When 2H-GaS is calculated with r2SCAN+D4, the mean atomic volume is 22 Å³ per atom. As measured, it has a volume of 21.57 Å³/atom (diffraction).
When CoMnN2 in R3m, no. 160 is calculated with r2SCAN meta-GGA, the mean atomic volume is 10 Å³ per atom.
When pyrite-type PtSb2 in Pa-3, no. 205 is calculated with r2SCAN+rVV10, the density is 10.71 g cm⁻³, the energy relative to competing phases is -199 meV per atom, the cohesive energy is 4.43 eV atom⁻¹ and the DOS at EF is 0.039 per eV per atom. Experimentally, it has a density of 10.964 g/cm³ (300 K).
When V2NiGa in Ama2, no. 40 is calculated with r2SCAN meta-GGA, the formation energy from the elements is -0.2 eV atom⁻¹.
We ran r2SCAN+rVV10 on Cs2CuTaS4 in Fddd, no. 70 and found that its mean atomic volume is 30 Å³ per atom.
We ran DFT (PBE) on Y2MgSi2 in P4/mbm, no. 127 and found that its formation energy from the elements is -0.7 eV atom⁻¹.
When AcBi2NiTcO9 in P21, no. 4 is calculated with r2SCAN+U, the mean atomic volume is 14 Å³ per atom.
We ran r2SCAN meta-GGA on cubic perovskite CaNiH3 and found that its mean atomic volume is 9 Å³ per atom. Experimentally, it has a volume of 8.96 Å³/atom (diffraction).
We ran r2SCAN meta-GGA on Sr2FeRuO6 in I4/m, no. 87 and found that its calculated energy gap is 1.0 eV.
When ThTiO4 in I41/amd, no. 141 is calculated with HSE06 hybrid DFT, the formation energy from the elements is -3.6 eV atom⁻¹.
When Sc4N2S3 in Pnnm, no. 58 is calculated with HSE06 hybrid DFT, the mean atomic volume is 17 Å³ per atom.
When CsAuCl3 in C2/m, no. 12 is calculated with HSE06 hybrid DFT, the calculated Eg (direct) is 2.19 eV.
When CoInCm2O6 in P21/c is calculated with HSE06 hybrid DFT, the calculated energy gap is 3.6 eV.
We ran r2SCAN meta-GGA on KIrHg3 in Pm-3m, no. 221 and found that its mean atomic volume is 29 Å³ per atom.
We ran r2SCAN+U on KMnMoF6 in Pmmm, no. 47 and found that its magnetic moment per atom is 0.0 μB/atom.
When Eu2Cr5O10 in P-1, no. 2 is calculated with r2SCAN+U (remark: the magnetic order is undecided), the largest site-resolved magnetic moment is 6.31 Bohr magnetons, the μ0M is 0.55 T, the spin polarization ratio at the Fermi energy (absolute value) is 100 % and the E(lowest non-FM order) − E(FM) is -26 meV per magnetic atom.
When FeCrF7 in Imma, no. 74 (transition: Néel) is calculated with r2SCAN+U fit to orders, mean field, the T_N^MF (total-energy mapping) is 168 K.
We ran r2SCAN meta-GGA on RbK5O3 in P4/nmm, no. 129 and found that its density is 2.79 g cm⁻³, its energy relative to competing phases is 9 meV per atom and its cohesive energy is 2.64 eV atom⁻¹.
When RhNbO4 in Cmcm, no. 63 is calculated with HSE06 hybrid DFT, the calculated Eg (direct) is 1.41 eV.
We ran r2SCAN+U on Ca4Mn3O7 in R3, no. 146 (metal: Li, role: anode) and found that its mean discharge potential against lithium with a lower cut-off of 0.05 V is 1.08 V, its lithium storage capacity with a lower cutoff voltage of 0.05 V is 368 mAh/g and its ΔV/V (Li half-cell, discharged to 0.05 V) is 29 %.
We ran r2SCAN meta-GGA on Rh2CuZn4Sn in R3m, no. 160 and found that its mean atomic volume is 14 Å³ per atom.
When NiPt3O6 in Cmmm, no. 65 (element: Ni) is calculated with PBEsol+U+V (U and V by linear response), the maximum local magnetic moment (PBEsol+U+V) is 1.74 Bohr magnetons.
When K2PtTe2 in Immm, no. 71 is calculated with r2SCAN+rVV10, the density is 5.52 g cm⁻³, the energy relative to competing phases is -48 meV per atom and the cohesive energy is 3.53 eV atom⁻¹.
When LiAl2SiBr11 in P1, no. 1 is calculated with r2SCAN meta-GGA, the density is 2.86 g cm⁻³ and the cohesive energy is 3.08 eV atom⁻¹.
We ran HSE06 hybrid DFT on Al3PS3 in Cm and found that its calculated Eg (direct) is 2.40 eV.
When Sr2TaVO6 in C2, no. 5 is calculated with r2SCAN+U, the largest site-resolved magnetic moment is 1.42 Bohr magnetons, the μ0M is 0.00 T and the E(lowest non-FM order) − E(FM) is -33 meV per magnetic atom.
We ran HSE06 hybrid DFT on Fe3Cr7O16 in P1, no. 1 and found that its formation energy from the elements is -2.0 eV atom⁻¹.
When RaAl2Se4 in I422 is calculated with HSEsol, the calculated energy gap is 4.0 eV.
We ran r2SCAN meta-GGA on SrSmAl8 in P4/mmm, no. 123 (remark: 4f moments left out) and found that its magnetic moment per atom is 0.0 μB/atom.
We ran r2SCAN+D4 on SiPNCl6 in P-1, no. 2 and found that its magnetic moment per atom is 0.0 μB/atom.
We ran HSE06 hybrid DFT on orthorhombic LaGaO3 in Pnma, no. 62 and found that its calculated energy gap is 5.5 eV. As measured, it has a band gap of 4.4 eV (orthorhombic perovskite).
When CuBr-V is calculated with r2SCAN+D4, the magnetic moment per atom is 0.0 μB/atom.